Calculated properties

1. TiNbO4 (space group #65), under uniaxial strain of -0.75% in the [100] direction: PET-MAD-S 1.6 (machine-learned potential) cell volume per atom 11.0 Å³ per atom
2. WHf2SiO8 (space group #6), at 4.5 GPa: GGA-PBEsol cell volume per atom 10.7 Å³ per atom
3. L12 NbRu3: optB88-vdW cell volume per atom 15.0 Å³ per atom
4. KNaFe4As4 (space group Cmmm), spins ferromagnetic: GGA-PBE cell volume per atom 18.9 Å³ per atom
5. SnSi7 (space group Pmm2), at 2 GPa: GFN1-xTB (tight binding) cell volume per atom 22.4 Å³ per atom
6. IrPd2NiGe2 (space group #115): r²SCAN cell volume per atom 14.6 Å³ per atom
7. Ba3Sr3Mn2N6 (space group #174), (0001) biaxial strain, ε = +4.5%: PET-OMat-S (machine-learned potential) cell volume per atom 23.3 Å³ per atom
8. CuGaF2Cl2 (space group #99): PBE+D3(BJ) (remark: doubtful) cell volume per atom 19.6 Å³ per atom
9. anti-CdCl2-type Cs2O (space group R-3m), at 1.5 GPa: r²SCAN cell volume per atom 30.9 Å³ per atom; vs observed: Cs2O (R-3m) at ambient pressure: volume 33.10 Å³/atom (diffraction)
10. PbGa (space group #119): PET-MAD-S 1.6 (machine-learned potential) cell volume per atom 26.0 Å³ per atom
11. Ag2CuIn (space group #119): MACE-MPA-0 (machine-learned potential) cell volume per atom 17.5 Å³ per atom
12. RuNiGaAl (space group P4mm), -2% biaxial strain in the (001) plane: DFT-LDA cell volume per atom 12.0 Å³ per atom